Task: estimate the r2SCAN result for a substitutional selenium impurity at the germanium site in ilmenite-type magnesium metagermanate (1 in 8).
Answer: calculated widest band gap in the vicinity of the Fermi level 3.308 eV and calculated energy gap between occupied and unoccupied states 3.308 eV
Experimentally, undoped MgGeO3 (Pbca) has an optical gap of 5.68 eV (polycrystal, 295 K, diffuse reflectance).

Task: estimate the HSE06 result for Al₄GaInP₆ (P1).
Answer: mean interatomic distance between gallium and its 4 nearest neighbouring atoms 2.386 angstrom

Q: What does HISS give for RhNb₄Ta₃(110) surface (P4/mmm) (6.9 Å film)?
A: The calculated band gap Eg is 0.00 eV.

Task: estimate the r2SCAN result for Zr₂O (P312).
Answer: electronic DOS in a window of about ±0.4 eV centered on the Fermi energy 0.408 states/eV per atom

Q: What does r2SCAN give for neutral interstitial cesium in Pb₂In₂KCs (P4mm) (24-atom cell) (remark: doubtful)?
A: The electronic DOS in a window of about ±0.4 eV centered on the Fermi energy is 0.198 states/eV per atom.

Task: estimate the HSE06 result for a substitutional bromine impurity at the oxygen site (site 3 of 3) in MgSeO₄ (magnesium selenate) (Pnma) (1 in 32).
Answer: energy of substitution 3.47 eV

Q: What does HSE06 give for the (100) surface of In2Ga2BAs5 (I-4m2) (4.0 Å film)?
A: The E_vac − E_VBM is 5.09 eV.

Task: estimate the PBEsol result for InGa3As2Sb2 (Cm).
Answer: K0 55 GPa